First-principles data

Au3Cu3Sn2 in Amm2, +3.38% shear, axes [001] and [100]; DFT-LDA; theoretical band gap: 0.00 eV
Ti4V3MoN4 in Pmm2, (010) in-plane biaxial strain of +3%; DFT (PBEsol); theoretical band gap: 0.00 eV
Ga2AlBN4 in Pm; DFT (PBE) (remark: doubtful); directional harmonic mean hole mass ⟨1/mh*⟩⁻¹: 0.561 m0
RuIr3Ni2Si3 in P3m1, -1% [0001] uniaxial strain; PET-OMAD-S (machine-learned potential); strain-induced change in total energy: 0.627 meV atom⁻¹; axial stress under uniaxial loading (tensile positive): -1.391 GPa
ordered In0.25Ga0.625Al0.125N in P3m1, (0001) in-plane biaxial strain of +0.8%; GFN1-xTB (tight binding); average volume per atom: 14.0 Å³ per atom
W4GeSi7 in Pm, +5.4% shear strain between [100] and [010]; DFT-LDA; DOS within ~0.4 eV of EF: 0.167 states/eV per atom
TiMoN2 in Pmm2; r2SCAN meta-GGA; DOS within ~0.2 eV of EF: 0.058 states/eV per atom; G_Hill: 245.3 GPa; Young's modulus (Voigt–Reuss–Hill average): 591.0 GPa; νH: 0.205; polycrystalline longitudinal elastic wave velocity vl: 9.537 km s⁻¹; transverse wave speed cT in a polycrystalline solid: 5.810 km s⁻¹
ordered Cd0.5Hg0.5Te in R3m; PET-OMat-S (machine-learned potential); average volume per atom: 36.7 Å³ per atom
KGdW2O8 in C2/c; PBE+U; average volume per atom: 14.2 Å³ per atom
Pt3CoAl4 in R3; DFT-LDA (remark: doubtful: it includes the strain energy of another functional's geometry); formation energy: -0.91 eV/atom
ordered ZnS0.75Se0.25 in Pm; Stillinger-Weber (force field); average volume per atom: 20.7 Å³ per atom
TiZrNTe2, 2D form, +1.5% equibiaxial in-plane strain; r2SCAN meta-GGA (remark: doubtful); electron work function: 4.67 eV
OsPAs in Pmn21, under an applied pressure of 4 GPa; DFT (PBE) (remark: without LO-TO splitting); top zone-centre optical mode: 479 1/cm
LaNaOS in P4/nmm, using the LaAgOS cell parameters; DFT (PBE); average nearest-neighbor distance: 2.530 Å; ⟨d⟩ from the Na site to its 8 NNs: 2.791 Å
IrNi2AgAl4 in P4/mmm; PET-OMat-S (machine-learned potential); incompressibility: 153 GPa
YScAl2N4 in Pmm2, -3% (001) biaxial strain, out-of-plane dimension fixed; DFT-LDA; theoretical band gap: 0.55 eV
HfSnO4 in P-4m2, under an applied pressure of 3 GPa; PBE0@PBE; theoretical smallest direct gap: 4.527 eV
LiIrIn2 in Fm-3m; r2SCAN meta-GGA; average volume per atom: 17.0 Å³ per atom; vs experiment: volume = 16.88 Å³/atom (diffraction)
Ba2TiSnO6 in Amm2, +2.4% [100] uniaxial strain; DFT (PBEsol); ε(0): 34.7
Ru2Cu3Al5 in P4/mmm; SevenNet-l3i5 (machine-learned potential); stiffness matrix element C44: 48.53 GPa
MoSi2 in Fm-3m; DFT (PBE); theoretical band gap: 0.00 eV
CsLi6BiO6 in R-3m; MACE-MPA-0 (machine-learned potential); G_Hill: 55.00 GPa; Young's modulus (Voigt–Reuss–Hill average): 135.9 GPa; stiffness matrix element C11: 161.9 GPa; stiffness matrix element C12: 57.62 GPa; stiffness matrix element C13: 36.92 GPa; stiffness matrix element C33: 185.0 GPa
RbAsTe2 in P4/mbm; PET-MAD-S 1.6 (machine-learned potential); average volume per atom: 36.8 Å³ per atom
Ca3ZnF8 in Cmmm, (100) in-plane biaxial strain of -1.2%; PBE+U; directional harmonic mean hole mass ⟨1/mh*⟩⁻¹: 5.284 m0
ordered MoSe1.5Te0.5 in P3m1; DFT-LDA; average volume per atom: 20.5 Å³ per atom
InAlSb2 in R3m, -3% uniaxial strain along [0001]; r2SCAN meta-GGA; theoretical smallest direct gap: 0.825 eV
wurtzite GaAs, (10-10) in-plane biaxial strain of -1%; Tersoff (force field); strain-induced change in total energy: 1.979 meV atom⁻¹; average in-plane stress (σxx + σyy)/2 (tensile > 0): -1.417 GPa
LiMnS2 in R-3m; PET-OMat-S (machine-learned potential) (remark: not the ground state); average volume per atom: 16.2 Å³ per atom
ordered Mg0.5Zn0.5O in Cm; DFT-LDA; electron effective mass: 0.25 m0
Cs2AgInBr3Cl3 in Cmmm; PET-OMAD-S (machine-learned potential); average volume per atom: 30.8 Å³ per atom
WMoN in P2/m; DFT (PBE); average volume per atom: 12.2 Å³ per atom
CaMg4Sc in F-43m; r2SCAN meta-GGA; formation energy: -0.03 eV/atom